{"compound": "CdMg₂ZnS₃Se", "space_group": "Cm", "system": "+2.4% biaxial strain in the (001) plane", "method": "PBE0@PBE", "calculated lowest direct band-gap energy E_dir [eV]": 3.587}
{"compound": "Cs₂TeBrF₆", "space_group": "Fm3̄m", "method": "GGA-PBEsol", "average DOS within approximately ±0.2 eV of the Fermi level [states/eV per atom]": 0.403}
{"compound": "Sc₂GaAl₃N₆", "space_group": "C2/m", "system": "C2/m order with 57% unlike pairs", "method": "HSE06", "calculated electronic band gap [eV]": 3.03}
{"compound": "FeCoGa2", "space_group": "P4/mmm", "system": "-3.6% uniaxial strain along [110]", "method": "GGA-PBEsol", "mean lateral strain ε_lat [%]": 1.158}
{"compound": "ordered Mo₀.₅W₀.₅Te₂", "system": "nanosheet", "method": "HSE06@PBE", "calculated electronic band gap [eV]": 1.68}
{"compound": "CuGaSn2O6", "space_group": "Pmm2", "system": "on the lattice of CuInSn2O6", "method": "HSE03", "net spin moment [μ_B/atom]": 0.04}
{"compound": "ordered Sn₀.₂₅Si₀.₂₅Ge₀.₅", "space_group": "Pm", "system": "+1% uniaxial strain along [001]", "method": "GGA-PBEsol", "calculated electronic band gap [eV]": 0.00}
{"compound": "6H-silicon carbide", "observed": "band gap 3.03 eV (6H, 300 K)", "method": "GLLB-SC", "calculated electronic band gap [eV]": 3.38}
{"compound": "MgCd3Zn4O8", "space_group": "Pm", "system": "+1.5% uniaxial strain along [001]", "method": "GGA-PBEsol", "volume per atom [Å³/atom]": 13.4}
{"compound": "RbNaCuBr₄", "space_group": "I4̄m2", "method": "GGA-PBEsol", "volume per atom [Å³/atom]": 35.4}
{"compound": "PbSiCSe", "space_group": "R3m", "system": "at 2 GPa", "method": "GGA-PBE", "calculated lowest direct band-gap energy E_dir [eV]": 0.641}
{"compound": "A15 V3Ir", "space_group": "Pm-3n", "method": "LAK", "E_form [eV per atom]": -0.62}
{"compound": "AgVOF₄", "space_group": "P2₁/c", "method": "PBE+U", "E_form [eV per atom]": -2.38}
{"compound": "TiSeS", "space_group": "P3̄m1", "system": "-0.8% uniaxial strain along [11-20]", "method": "LDA", "average DOS within approximately ±0.2 eV of the Fermi level [states/eV per atom]": 0.272}
{"compound": "Ga₃PAsSb", "space_group": "P3m1", "system": "+0.75% biaxial strain in the (0001) plane", "method": "GGA-PBEsol", "volume per atom [Å³/atom]": 24.0}
{"compound": "wurtzite gallium phosphide", "observed": "GaP (zinc blende, F-43m): highest zone-centre phonon 367.3 cm⁻¹ (300 K, Raman scattering)", "method": "GGA-PBE", "remark": "without LO-TO splitting", "highest phonon wavenumber at q = 0 (without LO–TO splitting) [cm⁻¹]": 354}
{"compound": "YCuAs₂", "space_group": "P4/nmm", "method": "GGA-PBEsol", "remark": "doubtful: it includes the strain energy of another functional's geometry", "E_form [eV per atom]": -0.86}
{"compound": "ordered PbS₀.₅Se₀.₅", "space_group": "R3̄m", "method": "r²SCAN", "polycrystalline transverse sound velocity [km/s]": 1.986, "Debye temperature from elastic constants [K]": 216.4}
{"compound": "Mg₁₄AlSb", "space_group": "P6̄m2", "method": "GGA-PBE", "remark": "doubtful: the k-mesh, or the interpolation on it, may be too coarse", "unit-cell edge length a [Å]": 6.398, "c-axis lattice parameter [Å]": 10.14, "average distance from each atom to its closest neighbor [Å]": 3.109}
{"compound": "KTaO₃ (KTO)", "space_group": "Pnma", "observed": "KTaO3 (perovskite, Pm-3m): formation enthalpy -1408 kJ/mol (powder, calorimetry)", "method": "r²SCAN", "E_form [eV per atom]": -2.67}
{"compound": "CoPdCu", "space_group": "P3̄m1", "system": "-1.5% biaxial strain in the (0001) plane", "method": "GGA-PBEsol", "remark": "doubtful", "average in-plane stress (tensile positive) [GPa]": -6.210}
{"compound": "InLi₃Se₂", "space_group": "Cmme", "method": "GGA-PBEsol", "E_form [eV per atom]": -0.63}
{"compound": "Ba2FeNbO6", "space_group": "Fm-3m", "method": "r²SCAN", "volume per atom [Å³/atom]": 13.4}
{"compound": "BSc2N3", "space_group": "P3m1", "method": "GGA-PBEsol", "mass density [g cm⁻³]": 3.433, "average distance from each atom to its closest neighbor [Å]": 1.827, "unit-cell edge length a [Å]": 3.178, "c-axis lattice parameter [Å]": 7.895, "average Sc-site bond length (4 nearest neighbors) [Å]": 2.039}
{"compound": "Hf₃SnS₈", "space_group": "P3̄m1", "method": "GGA-PBEsol", "calculated lowest direct band-gap energy E_dir [eV]": 1.651}
{"compound": "Au₃Bi₂PS₆", "space_group": "P3̄m1", "method": "LDA", "average DOS within approximately ±0.4 eV of the Fermi level [states/eV per atom]": 0.264}
{"compound": "HfSiC₂", "space_group": "R3m", "system": "+1.5% biaxial strain in the (0001) plane", "method": "GGA-PBEsol", "average in-plane stress (tensile positive) [GPa]": 4.890}
{"compound": "Hf2CN", "space_group": "R-3m", "method": "LDA", "volume per atom [Å³/atom]": 11.6}
{"compound": "rock-salt silver chloride", "space_group": "Fm3̄m", "observed": "band gap 3.29 eV (indirect)", "method": "HSE06@PBE", "calculated electronic band gap [eV]": 2.34}
{"compound": "HP3-silicon disulfide", "system": "+0.75% biaxial strain in the (001) plane", "method": "r²SCAN", "strain energy per atom [meV per atom]": 0.145, "average in-plane stress (tensile positive) [GPa]": 0.197}
{"compound": "KYAg₁₀", "space_group": "P6/mmm", "method": "PET-OMAD-S (machine-learned potential)", "E_form [eV per atom]": -0.02}
{"compound": "hexagonal lanthanum oxysulfide", "observed": "density 5.77 g/cm³, a = 4.062, c = 6.943 Å (hexagonal)", "method": "GGA-PBEsol", "mass density [g cm⁻³]": 5.915, "average distance from each atom to its closest neighbor [Å]": 2.520, "unit-cell edge length a [Å]": 4.016, "c-axis lattice parameter [Å]": 6.872, "average La-site bond length (4 nearest neighbors) [Å]": 2.402}